With LDA, we obtain for ordered Sn0.25Ge0.75 in P-3m1 ((0001) biaxial strain, ε = -0.8%) a V/N of 24 A^3/atom.
Calculations on HfRhGe in P-62m with PBEsol yield a V/N of 16 A^3/atom.
Calculations on Zr2TaNb2N5 in Imm2 (+1% axial strain in the [100] direction) with r²SCAN yield a V/N of 11 A^3/atom.
With non-SCC DFTB (tight binding), we obtain for orthorhombic tridymite (silica) in C2221 (-1.5% axial strain in the [010] direction) a V/N of 14 A^3/atom. When unstrained SiO2 (C2221) is measured, the volume is 15.08 Å³/atom (diffraction).
With SevenNet-l3i5 (machine-learned potential), we obtain for aluminum in R-3c a V/N of 17 A^3/atom. In the lab, Al (Fm-3m) shows a volume of 16.41 Å³/atom (diffraction).
With MEAM (force field), we obtain for Ni3Pd in Cmmm (at 4 GPa) a V/N of 12 A^3/atom.
With PBEsol, we obtain for Sr2TiTaO6 in P4/mmm ((001) biaxial strain, ε = +0.75%) a V/N of 13 A^3/atom.
Calculations on TiGe in P63/mmc with PBE (remark: doubtful) yield a V/N of 22 A^3/atom.
With PET-OMAD-S+D3(BJ) (machine-learned potential), we obtain for ordered CuIn0.5Al0.5O2 in P-3m1 ((10-10) biaxial strain, ε = +2%) a V/N of 12 A^3/atom.
Calculations on Mg6CdFeO8 in P4/mmm (+1% biaxial strain in the (001) plane) with PET-OMat-S (machine-learned potential) yield a V/N of 11 A^3/atom.
With PBEsol, we obtain for K2TaNbO6 in Pm a V/N of 13 A^3/atom.
With PET-OMAD-S (machine-learned potential), we obtain for Bi2O2Se in I4/mmm (-3% uniaxial strain along [001]) a V/N of 18 A^3/atom. Measurements on unstrained Bi2O2Se (I4/mmm) find a volume of 18.49 Å³/atom (diffraction).
With MACE-MPA-0 (machine-learned potential), we obtain for Sr2HfPbO6 in Fm-3m (at p = 1.5 GPa) a V/N of 15 A^3/atom.
With PBE, we obtain for ordered HgSe0.5Te0.5 in P4/mmm a V/N of 27 A^3/atom.
Calculations on ordered Ga0.25Sc0.75N in I4/mmm with PBE yield a V/N of 11 A^3/atom.
Calculations on CdAgCu2 in P4/mmm with PBEsol (remark: doubtful) yield a V/N of 15 A^3/atom.